| Compound | Symmetry | Case | experiment | Theory | Remark | Result |
|---|---|---|---|---|---|---|
| CsTiF3 | Pm-3m | - | - | r2SCAN | - | density of states within about 0.2 eV of the Fermi level 0.750 states/eV per atom; spin polarisation near the Fermi level 100 %; largest spin moment on one atom 1.694 μB |
| ZrSSe | I212121 | - | - | LDA | doubtful: it relaxed to a cell whose proportions differ from the given one's by over 8% | calculated smallest direct gap 1.648 eV |
| Bi2Br3I3 | - | sheet, uniaxially strained in-plane by +4.8%, normal to a shortest lattice vector | - | PW91 | doubtful | electron affinity 4.2 eV |
| In2TeSe | - | sheet | - | SCAN | - | hole mass (harmonic mean over directions) 0.771 m_e |
| rock-salt InN | Fm-3m | - | InN (P63mc): volume 15.39 Å³/atom (diffraction) | optB88-vdW | - | volume 13 Å³ per atom |
| CrVTaC | No. 164 | - | - | LDA | - | energy of formation -0.1 eV per atom |
| Pt2Al3 | P-3m1 | -1.6% biaxial strain in the (0001) plane | - | PBE | - | calculated band gap 0.0 eV |
| NiCo3GeSi3 | No. 6 | - | - | PBE | - | density of states within about 0.2 eV of the Fermi level 0.404 states/eV per atom |
| IrNa4O4 | No. 87 | ε_[110] = -1.2%, uniaxial | - | SevenNet-0 (machine-learned potential) | - | energy relative to the unstrained cell 0.130 meV/atom; uniaxial stress, positive in tension -0.273 GPa |
| AlB3N4 | No. 115 | +3% (110) biaxial strain, out-of-plane dimension fixed | - | GFN1-xTB (tight binding) | doubtful | mean electron mass 1.93 electron masses |
| PbSnSe2 | No. 166 | -3.6% (10-10) biaxial strain | - | PBE | without LO-TO splitting | top optical phonon 145 cm⁻¹ |
| NaPSe2 | C2/m | - | - | r2SCAN | - | density 3.319 g/cm³; mean distance to the nearest neighbour 2.443 Å; lattice constant a 8.534 Å; lattice constant b 8.378 Å; lattice constant c 6.005 Å; β of the conventional cell 98.95 ° |
| ZnCuO2 | No. 156 | - | - | PBE | - | energy of formation -0.9 eV per atom |
| Cd2NF | No. 166 | ε_[0001] = +1.5%, uniaxial | - | PBEsol | - | volume 14 Å³ per atom |
| PbZrO3 | Amm2 | -1.6% biaxial strain in the (010) plane | - | LDA | - | hole mass (harmonic mean over directions) 0.506 m_e; energy relative to the unstrained cell 5.314 meV/atom; mean in-plane stress, positive in tension -3.837 GPa |
| Al4As3Sb | Pmm2 | - | - | PET-OMat-S (machine-learned potential) | - | lowest optical phonon at the zone centre (negative if imaginary) 67.50 cm⁻¹ |
| Mo2Re2S7Se | No. 156 | - | - | PBE+D3(BJ) | - | density of states within about 0.4 eV of the Fermi level 0.436 states/eV per atom |
| Zn9Cr2Si3 | No. 164 | - | - | PBE | - | lattice constant a 5.326 Å; lattice constant c 8.493 Å |
| Hf2ZrCN2 | C2 | Imm2 order | - | r2SCAN | - | density of states within about 0.4 eV of the Fermi level 0.248 states/eV per atom |
| ZnMg3O4 | No. 160 | +1% (0001) biaxial strain | - | AM05 | - | calculated band gap 2.4 eV |
| BiPd | No. 194 | - | - | LDA (VWN) | - | density of states within about 0.2 eV of the Fermi level 0.479 states/eV per atom; mean Fermi velocity 8.579 10⁵ m/s |
| GaInSe2 | No. 123 | +4.5% (001) biaxial strain | - | PBEsol | - | lowest optical phonon at the zone centre (negative if imaginary) -34.68 cm⁻¹ |
| BiTiO3 | R3m | - | - | PBE | - | energy of formation -2.0 eV per atom |
| Al3PAs2 | No. 44 | - | - | GFN1-xTB (tight binding) | - | volume 22 Å³ per atom |